r²SCAN+rVV10 run on MoO3-II [P21/m], +1.5% biaxial strain in the (001) plane finished: volume = 12.5 A^3/atom; vs measured: unstrained MoO3 (Pnma): volume 12.69 Å³/atom (diffraction)
PBEsol run on NbIr3 [Pm-3m], +3% uniaxial strain along [111], other dimensions held finished: N(E) within ~0.2 eV of EF = 0.417 states/eV per atom, average vF = 5.867 10⁵ m/s, strain energy = 26.77 meV per atom, uniaxial tensile stress (negative in compression) = 18.75 GPa
PBEsol run on FeMn3PtNi4 [Imm2] (remark: not the ground state) finished: ΔH_mix relative to FePt₄Ni₄ (I4/mmm) and FeMn₄Ni₄ (I4/mmm) = 31.25 meV per atom, Voigt-Reuss-Hill Poisson ratio ν_VRH = 0.275, longitudinal wave speed cL in a polycrystal = 5.116 km s⁻¹, speed of sound (shear waves, polycrystal) = 2.852 km s⁻¹, elastic-constant Debye temperature TD = 417.1 K
r²SCAN run on GaAlAsSb [Cc, no. 9] finished: theoretical minimum vertical band gap = 1.384 eV
r²SCAN run on ScSbSe [P4/nmm, no. 129] finished: e-ph resistivity at room temperature (I ∥ ab) = 11.16 micro-ohm cm, ρc (phonon-limited, 300 K) = 207.7 micro-ohm cm, EPC constant λ = 0.316, conduction-electron mean free path at room temperature = 10.31 nm
HSE03 run on BiPbPtO₆ [P312, no. 149] finished: min. optical phonon freq. at Γ (imag. as negative) = 83.61 cm^-1
r²SCAN run on Cd₂Ti₃ [R3̄m, no. 166] finished: min. optical phonon freq. at Γ (imag. as negative) = 104.6 cm^-1
r²SCAN+rVV10 run on Ga₃Co₆NbTi₂ [Immm, no. 71] (remark: doubtful: it includes the strain energy of another functional's geometry) finished: heat of formation = -0.47 eV/atom
r²SCAN+SOC run on PdIrY₂C [P4/mmm, no. 123] finished: volume = 18.8 A^3/atom
rVV10 run on Ga₂Ag₂S₃Te [P3m1, no. 156] (remark: without LO-TO splitting) finished: top zone-centre optical mode = 231 cm^-1
DD-RSH-CAM run on monoclinic HfO₂ finished: theoretical minimum vertical band gap = 6.849 eV; vs measured: smallest direct gap 5.61 eV (monoclinic, powder, 300 K, diffuse reflectance)
PET-OMat-S+D3(BJ) (machine-learned potential) run on Al2IClBr4 [P1] finished: min. optical phonon freq. at Γ (imag. as negative) = 61.96 cm^-1
r²SCAN run on Si2C3 [I-4m2], at 5 GPa finished: lattice parameter a = 2.952 Å, lattice constant c = 21.19 Å, calculated density = 3.317 g/cm3, average nearest-neighbour interatomic distance = 1.804 Å, min. Si–1NN distance = 1.841 Å, longest Si–X distance (X = first-shell neighbor) = 1.847 Å
evGW@r²SCAN run on AlScO₃ [Pmc2₁, no. 26], on the lattice of YAlO3 finished: theoretical minimum vertical band gap = 6.952 eV
PET-MAD-S 1.6 (machine-learned potential) run on Al₂Cu₃Ag₂ [C2/m, no. 12] finished: Hill-averaged shear modulus GH = 42.34 GPa, VRH Young's modulus = 113.2 GPa, Voigt-Reuss-Hill Poisson ratio ν_VRH = 0.336, longitudinal wave speed cL in a polycrystal = 4.674 km s⁻¹, speed of sound (shear waves, polycrystal) = 2.321 km s⁻¹, elastic-constant Debye temperature TD = 322.6 K
r²SCAN run on Bi₂ScSbS₆ [P1, no. 1], +2.4% uniaxial strain along [001] finished: volume = 26.8 A^3/atom
BLYP run on MgZn2SSe2 [Cmc21] finished: CBM effective mass = 0.15 m₀
PET-OMAD-S (machine-learned potential) run on Al₂GaSb₃ [C222, no. 21] (remark: without LO-TO splitting) finished: top zone-centre optical mode = 328 cm^-1
r²SCAN+SOC run on MgLi2SiTe4 [I-42m] finished: theoretical minimum vertical band gap = 1.751 eV
PBEsol run on MgCa₃N [Pm3̄m, no. 221] finished: Drude plasma energy ħω_p averaged over directions = 3.575 eV, directionally averaged resistivity–mean free path product = 16.43 10⁻¹⁶ Ω m², Voigt-Reuss-Hill Poisson ratio ν_VRH = 0.226, longitudinal wave speed cL in a polycrystal = 6.286 km s⁻¹, speed of sound (shear waves, polycrystal) = 3.740 km s⁻¹, elastic-constant Debye temperature TD = 425.8 K
PBEsol run on CuRb₂Cs₃Sb₂ [R3̄m, no. 166], +1.5% shear strain between [0001] and [11-20] finished: theoretical band gap Eg = 1.00 eV
PBEsol run on AlGa₂InSb₂As₂ [Cm, no. 8], -3% uniaxial strain along [001] finished: strain energy = 6.421 meV per atom, uniaxial tensile stress (negative in compression) = -2.495 GPa
SOGGA run on Zr₃N₂ [R3̄m, no. 166] finished: heat of formation = -1.61 eV/atom
vdW-DF-cx run on Hf2IrPd [I4/mmm] finished: volume = 17.4 A^3/atom
r²SCAN run on C [Fd-3m], +1.5% biaxial strain in the (110) plane finished: strain energy = 9.721 meV per atom, mean biaxial stress (tension positive) = 17.86 GPa
GFN1-xTB (tight binding) run on Al₄NPAs₂ [P4̄2m, no. 111], -2% biaxial strain in the (001) plane finished: min. optical phonon freq. at Γ (imag. as negative) = 65.92 cm^-1
PET-MAD-S 1.6 (machine-learned potential) run on Zn₂MgS₂Te [Imm2, no. 44] finished: min. optical phonon freq. at Γ (imag. as negative) = 64.98 cm^-1, directionally averaged lattice thermal conductivity κL at room temperature = 10.89 W m⁻¹ K⁻¹, average κL at room temperature (isotopically pure) = 11.40 W m⁻¹ K⁻¹
SevenNet-l3i5 (machine-learned potential) run on CuIr₂Ta [P4/mmm, no. 123] finished: compression modulus = 279 GPa
PBEsol run on AuK₂Br₂Cl₂ [Cmmm, no. 65] finished: speed of sound (shear waves, polycrystal) = 1.344 km s⁻¹, elastic-constant Debye temperature TD = 142.1 K
PET-OMat-S (machine-learned potential) run on CaRbCsCl₄ [I4mm, no. 107], -2.4% biaxial strain in the (001) plane finished: strain energy = 5.626 meV per atom, mean biaxial stress (tension positive) = -1.113 GPa
HSE06 run on ZnHg₂Mg₂S₅ [R3m, no. 160], -1.5% biaxial strain in the (11-20) plane finished: volume = 23.1 A^3/atom
PBEsol run on CaCs₂Br₂I₂ [I4/mmm, no. 139] finished: heat of formation = -1.95 eV/atom